Calculations on Hf<sub>2</sub>ZrTiO<sub>8</sub> [I-4, No. 82] with PBEsol yield a frequency of the highest optical mode at Γ in the computed cell of 735.3 cm⁻¹.
When PbSe0.5Te0.5 (alloy, Fm-3m) is measured, the band gap is 0.3 eV (300 K, optical gap). Calculations on Pb2TeSe [P4/mmm] with r2SCAN yield a calculated E<sub>gap</sub> of 0.50 eV.